We ran MS-PBEl on In3Y6O2 (I4/mmm, No. 139) (biaxially strained by +2.4% in the (001) plane) and found that its density of states within about 0.4 eV of the Fermi level is 0.472 states/eV per atom.
We ran BEEF-vdW on Ni9ScY2 (R-3m, No. 166) (under an applied pressure of 3 GPa) (remark: doubtful: the run may have ended in a false, metastable or unconverged electronic or spin state) and found that its density of states within about 0.4 eV of the Fermi level is 0.973 states/eV per atom and its largest spin moment on one atom is 0.000 μB.
When IrCoF6 (R-3, No. 148) is calculated with PBEsol, the density of states within about 0.4 eV of the Fermi level is 0.721 states/eV per atom, the spin polarisation near the Fermi level is -64.92 % and the largest spin moment on one atom is 2.699 μB.
We ran LDA on SnCu4GeTe6 (Cm, No. 8) (+1% [010] uniaxial strain) and found that its density of states within about 0.4 eV of the Fermi level is 0.237 states/eV per atom.
When Au4LuYO8 (I-4, No. 82) is calculated with optPBE-vdW, the density of states within about 0.4 eV of the Fermi level is 0.546 states/eV per atom.
When Zr3As4 (I-43d) (-2.4% uniaxial strain along [001]) is calculated with LDA, the density of states within about 0.4 eV of the Fermi level is 0.279 states/eV per atom.
When Mn3VNb2 (P63/mmc, No. 194) (parallel spin configuration) is calculated with rVV10, the density of states within about 0.4 eV of the Fermi level is 1.395 states/eV per atom and the spin polarisation near the Fermi level is 11.89 %.
When Ir7CoRu4 (C2, No. 5) is calculated with OFR2, the density of states within about 0.4 eV of the Fermi level is 0.990 states/eV per atom.
We ran r2SCAN on ZnAg2FeO4 (P2/m, No. 10) (parallel spin configuration) and found that its density of states within about 0.4 eV of the Fermi level is 0.241 states/eV per atom, its spin polarisation near the Fermi level is 53.59 % and its largest spin moment on one atom is 3.501 μB.
When Al2CoSO8 (Cmmm, No. 65) is calculated with PBEsol, the density of states within about 0.4 eV of the Fermi level is 0.243 states/eV per atom, the spin polarisation near the Fermi level is -59.62 % and the largest spin moment on one atom is 0.668 μB.
When AuPd8Ge2 (C2/m, No. 12) (biaxially strained by +3% in the (001) plane, cell otherwise fixed) is calculated with r2SCAN, the density of states within about 0.4 eV of the Fermi level is 0.448 states/eV per atom and the mean in-plane stress, positive in tension is 7.837 GPa.
We ran r2SCAN+D3(BJ) on NbSeS (R-3m, No. 166) and found that its density of states within about 0.4 eV of the Fermi level is 0.507 states/eV per atom.
When Fe3Pb4O8Cl (P4/mmm) at ambient pressure is measured, the ordered moment is 3.94 μB (for Fe, 10 K, neutron powder diffraction). When Fe3Pb4O8Cl (P4/mmm, No. 123) (under an applied pressure of 3 GPa) is calculated with SCAN, the density of states within about 0.4 eV of the Fermi level is 0.178 states/eV per atom, the spin polarisation near the Fermi level is -63.05 % and the largest spin moment on one atom is 4.101 μB.
We ran HISS on Pd6Sc3Lu2Y (Immm, No. 71) and found that its density of states within about 0.4 eV of the Fermi level is 0.474 states/eV per atom.
When Au2AgCo3Sb6 (R-3, No. 148) is calculated with r2SCAN+rVV10, the density of states within about 0.4 eV of the Fermi level is 0.604 states/eV per atom.
We ran MS1 on CoRh5 (P4/mmm, No. 123) (-3% [001] uniaxial strain) and found that its density of states within about 0.4 eV of the Fermi level is 1.219 states/eV per atom and its largest spin moment on one atom is 2.037 μB.